V4Cr4Mo (Cm, #8) / r2SCAN / mean distance from Mo to its 8 nearest neighbours: 2.554 Å / mean distance from Cr to its 8 nearest neighbours: 2.518 Å
Pd13Ag3 (Amm2, #38) / SOGGA11 / density of states within about 0.4 eV of the Fermi level: 1.425 states/eV per atom
ZrPtSSe3 (Pm, #6), ultrathin sheet, 1 ML / r²SCAN+D3(BJ)-ATM / electron effective mass: 0.41 m_e
CuZrF6 (C2/m), (001) surface, 8.3 Å film / HSE06 (remark: doubtful) / largest spin moment on one atom: 0.867 μB
Pb4SnSe2Te3 (Cm) / r2SCAN / lattice constant a: 15.11 Å / lattice constant b: 4.499 Å / lattice constant c: 11.02 Å
B20 PtAl (P2_13, #198), gallium at the platinum position, 1 of 16 replaced / SevenNet-0 (machine-learned potential) / substitution energy: 1.91 eV
TaNiGa (P-62m, #189) / HISS / density of states within about 0.2 eV of the Fermi level: 0.220 states/eV per atom
gallium (Ga) (Cmcm, #63) / r²SCAN+D3(BJ) / computed band gap: 0.00 eV [experimental value: Ga (Cmce): band gap 0 eV (a metal, no gap)]